Simulation summary

Calculations on the (110) surface of TiCoAl [Cmcm] (10.9 Å film) with HSE12 yield a calculated band gap of 0.00 eV.
Calculations on the (10-10) surface of AgCuNiSn [R-3m] (6.3 Å film) with hybrid DFT (HSE06) yield a calculated band gap of 0.00 eV.
Calculations on monoclinic SnGeS<sub>3</sub> [P2<sub>1</sub>/c] with hybrid DFT (HSE06) yield a calculated band gap of 2.15 eV. In the lab, it shows a band gap of 2.23 eV.
Calculations on a thin film exposing the (001) face of LaCuIn<sub>2</sub> (about 11 Å thick (on the ordered crystal's own axes), with Cd for the outermost In) with hybrid DFT (HSE06) yield a calculated band gap of 0.00 eV.
With rVV10, we obtain for the (110) surface of MoPt2SiGe2 [Pmc21] (9.9 Å film) a calculated band gap of 0.00 eV.
Calculations on the (11-20) surface of RbNiInCl6 [P312] (12.7 Å film) with DFT (r2SCAN) yield a calculated band gap of 2.06 eV.
Calculations on Sc4MoWO12 [Amm2] with hybrid DFT (HSE06) yield a calculated band gap of 4.67 eV.
With BEEF-vdW, we obtain for rhombohedral Cu<sub>6</sub>Zn [R-3] a calculated band gap of 0.00 eV.